{"compound": "CdMgGe2As4", "space_group": "C2", "system": "ordered variant in C2", "method": "DFT (PBEsol)", "calculated band gap [eV]": 0.2}
{"compound": "CTe2", "space_group": "P42/mnm", "method": "rev-vdW-DF2", "volume per atom [Å3/atom]": 35}
{"compound": "Ga2IBr", "space_group": "C2/m", "system": "-2.4% biaxial strain in the (001) plane, other dimensions held", "method": "HSE06+D3", "⟨dNN⟩ [Å]": 2.530, "shortest Br–neighbor distance in the first coordination shell [Å]": 2.546, "longest Br bond length in the first coordination shell [Å]": 2.547}
{"compound": "HfScNO2", "space_group": "I212121", "method": "HSE06 hybrid DFT", "unit-cell edge length a [Å]": 5.359, "cell parameter along the b axis [Å]": 5.670, "cell length c [Å]": 7.989, "density [g/cm^3]": 7.372, "⟨dNN⟩ [Å]": 2.064}
{"compound": "Sc6YGaN8 (scandium yttrium gallium nitride)", "space_group": "C2", "method": "r2SCAN meta-GGA", "⟨d⟩ from the Y site to its 6 NNs [Å]": 2.327}
{"compound": "HgCr2O4 (mercury chromium oxide)", "space_group": "I41/amd", "system": "-3% isotropic strain within the (100) plane", "method": "HLE17", "highest spin moment of any atom [μ_B]": 3.030, "experimental value": "HgCr2O4 (Fd-3m): ordered moment 1.74 μB (for Cr, assuming a single magnetic phase, at a low temperature, by neutron diffraction, on a polycrystal)"}
{"compound": "Cd3Hg2Se2Te3", "space_group": "Cm", "method": "MACE-MPA-0 (machine-learned potential)", "B0 [GPa]": 35}
{"compound": "KClF6", "space_group": "R-3m", "system": "+1.6% (11-20) biaxial strain, out-of-plane dimension fixed", "method": "r2SCAN meta-GGA", "E(ε) − E(0) [meV per atom]": -0.067, "average in-plane stress (tensile positive) [GPa]": 0.661}
{"compound": "KNaAl2Ge2 (potassium sodium aluminum germanide)", "space_group": "P4mm", "system": "under 4 GPa pressure", "method": "r2SCAN meta-GGA", "volume per atom [Å3/atom]": 21}
{"compound": "intermetallic ScMnPt2", "space_group": "P4/mmm", "method": "SevenNet-0 (machine-learned potential)", "remark": "without LO-TO splitting", "top zone-centre optical mode [cm-1]": 183}
{"compound": "Cd2Si (cadmium silicide)", "space_group": "Fm-3m", "method": "PET-OMAD-S (machine-learned potential)", "softest optical mode frequency at q = 0 (negative if unstable) [cm-1]": 104.2}
{"compound": "C15 ScAl2", "space_group": "Fd-3m", "method": "AM05", "average DOS within approximately ±0.2 eV of the Fermi level [states/eV per atom]": 0.631}
{"compound": "PbZn2O3 (lead zinc oxide)", "space_group": "Immm", "system": "under 2.5 GPa pressure", "method": "DFT (PBEsol)", "average electron effective mass [m_0]": 0.92}
{"compound": "Sb4SSeTe4", "system": "ultrathin sheet, -1% uniaxial strain along the shortest lattice vector", "method": "r2SCAN meta-GGA", "unit-cell edge length a [Å]": 4.132, "cell parameter along the b axis [Å]": 7.347, "⟨dNN⟩ [Å]": 2.838, "height difference Δz between the highest and lowest atoms [Å]": 7.425, "shortest Te–neighbor distance in the first coordination shell [Å]": 2.882, "longest Te bond length in the first coordination shell [Å]": 3.325}
{"compound": "intermetallic MgMnRu2", "space_group": "R-3m", "method": "HSEsol", "calculated band gap [eV]": 0.0}
{"compound": "ReMo2S4Se2", "space_group": "Cm", "system": "under 2 GPa pressure", "method": "r²SCAN+D3(BJ)", "volume per atom [Å3/atom]": 18}
{"compound": "CaLa3Pt2Si2 (calcium lanthanum platinum silicide)", "space_group": "P-1", "method": "HSE06 hybrid DFT", "remark": "doubtful: it includes the strain energy of another functional's geometry", "ΔE vs. Pm order [meV per atom]": -0.575}
{"compound": "COTe", "space_group": "R3m", "method": "r²SCAN+D3(BJ)", "calculated minimum vertical band gap [eV]": 3.342}
{"compound": "intermetallic Mn2Fe3Zn3", "space_group": "Pmmm", "method": "PBEsol+DMFT", "largest long-lived d-shell local moment in the paramagnetic state [μ_B]": 3.154, "maximum instantaneous local moment of a d shell [μ_B]": 3.377}
{"compound": "HgAgSI", "space_group": "Pmma", "system": "+1.6% isotropic strain within the (001) plane", "method": "WC", "calculated band gap [eV]": 1.2}
{"compound": "AgIrS2 (silver iridium sulfide)", "space_group": "P-3m1", "method": "evGW0@PBEsol", "calculated minimum vertical band gap [eV]": 1.009}
{"compound": "intermetallic NbVRu4Zn2", "space_group": "P4/mmm", "system": "+0.5% strain applied along the [110] axis", "method": "optPBE-vdW", "average DOS within approximately ±0.2 eV of the Fermi level [states/eV per atom]": 0.641, "E(ε) − E(0) [meV per atom]": 0.300, "uniaxial stress σ (positive in tension) [GPa]": 1.326}
{"compound": "Hf3Si5Ge", "space_group": "C2", "method": "DFT (PBEsol)", "elastic Debye temperature θD [K]": 461.6}
{"compound": "intermetallic MnCu4Al5", "space_group": "P4/mmm", "system": "-1.5% isotropic strain within the (100) plane", "method": "r2SCAN meta-GGA", "remark": "doubtful", "average DOS within approximately ±0.2 eV of the Fermi level [states/eV per atom]": 0.286}
{"compound": "ZnMgSeTe", "space_group": "Pmm2", "method": "DFT (PBEsol)", "B0 [GPa]": 49}
{"compound": "Au2BaSiS3Se", "space_group": "C2", "system": "C2 chemical order, 50% hetero-pairs", "method": "PET-OMat-S (machine-learned potential)", "formation energy [eV atom⁻¹]": -0.8}
{"compound": "Cu2CrCl6", "space_group": "R3", "system": "on the lattice of Cu2MoCl6", "method": "vdW-DF2", "magnetization M [Bohr magnetons per atom]": 0.2}
{"compound": "intermetallic ScCr5", "space_group": "C2/m", "system": "at the lattice parameters of ScMo5", "method": "MACE-MPA-0 (machine-learned potential)", "G_Hill [GPa]": 23.50, "E_Hill [GPa]": 48.94, "Poisson's ratio (Voigt–Reuss–Hill average)": 0.041, "aggregate compressional wave velocity VP [km s⁻¹]": 3.088, "transverse wave speed cT in a polycrystalline solid [km s⁻¹]": 2.136, "elastic Debye temperature θD [K]": 272.3}
{"compound": "intermetallic Ti2Ag", "space_group": "I4/mmm", "method": "r²SCAN+rVV10", "average DOS within approximately ±0.2 eV of the Fermi level [states/eV per atom]": 0.606, "avg. Fermi velocity vF [10⁵ m/s]": 3.664}
{"compound": "intermetallic MnNi5Ga2", "space_group": "I4/mmm", "method": "DFT (PBEsol)", "remark": "not the ground state", "density [g/cm^3]": 8.868, "⟨dNN⟩ [Å]": 2.438, "unit-cell edge length a [Å]": 4.096, "cell length c [Å]": 10.89, "mean distance between the Ni site and its first-shell neighbors [Å]": 2.602}
{"compound": "Hg3BiI3 (mercury bismuth iodide)", "space_group": "Pm", "method": "r2SCAN meta-GGA", "volume per atom [Å3/atom]": 41}
{"compound": "RuRhP (ruthenium rhodium phosphide)", "space_group": "F-43m", "method": "PET-OMat-S (machine-learned potential)", "G_Hill [GPa]": 73.30, "E_Hill [GPa]": 199.6, "single-crystal elastic constant C11 [GPa]": 461.5, "single-crystal elastic constant C12 [GPa]": 129.4, "single-crystal elastic constant C44 [GPa]": 39.32, "Poisson's ratio (Voigt–Reuss–Hill average)": 0.361}